First-principles data

Formula	Space group	System	Theory	Remark	Result	experimental value
HfTi₂Nb₃C₅N	No. 8	[001]–[010] shear strain: +4.5%	PBEsol	-	density of electronic states g(E) within roughly 0.4 eV on either side of the Fermi level 0.298 states/eV per atom; strain energy 16.44 meV atom⁻¹; shear stress 10.91 GPa	-
Sr₃ZrTiRuO₉	No. 156	-	HSE06	doubtful: the run may have ended in a false, metastable or unconverged electronic or spin state	max. atomic spin moment ms 1.159 μB	-
SrSc2ZrO6	P4/mmm	-	PBEsol	-	formation enthalpy -3.0 eV per atom	-
W₂Si₃Ge	No. 38	+1.6% equibiaxial strain in (001)	LDA	-	density of electronic states g(E) within roughly 0.2 eV on either side of the Fermi level 0.117 states/eV per atom	-
RuO4	P-43n	+1.2% biaxial strain in the (111) plane	PET-MAD-S 1.6+D3(BJ) (machine-learned potential)	-	average volume per atom 15 A^3/atom	-
PbSrTi₂O₆	No. 225	in the unit cell of BaSrTi₂O₆	PBEsol	without LO-TO splitting	highest phonon wavenumber at q = 0 (without LO–TO splitting) 781 1/cm	-
Na2MnCoO3	P212121	-	PBE+U	-	formation enthalpy -1.6 eV per atom	-
In₃Ga₃As₅Sb	No. 6	-	PBE	-	formation enthalpy -0.2 eV per atom	-
α-Ga₂O₃	-	under biaxial strain of +2% in the (0001) plane, other dimensions fixed	PBEsol	-	calculated bandgap 2.2 eV	unstrained Ga2O3 (α, corundum, R-3c): band gap 5.1 eV
Mn2AlB2 MAB phase	Cmmm	-	r2SCAN	doubtful: it includes the strain energy of another functional's geometry	formation enthalpy -0.3 eV per atom	-
La₂CoAlO₆	No. 123	-	rev-vdW-DF2	-	density of electronic states g(E) within roughly 0.2 eV on either side of the Fermi level 0.309 states/eV per atom; spin polarisation of the electronic states near the Fermi level -58.93 %; max. atomic spin moment ms 0.480 μB	-
cubic V₃Si	-	at p = 8 GPa	PBEsol	-	average volume per atom 12 A^3/atom	V3Si (Pm-3n) at ambient pressure: volume 13.30 Å³/atom (diffraction)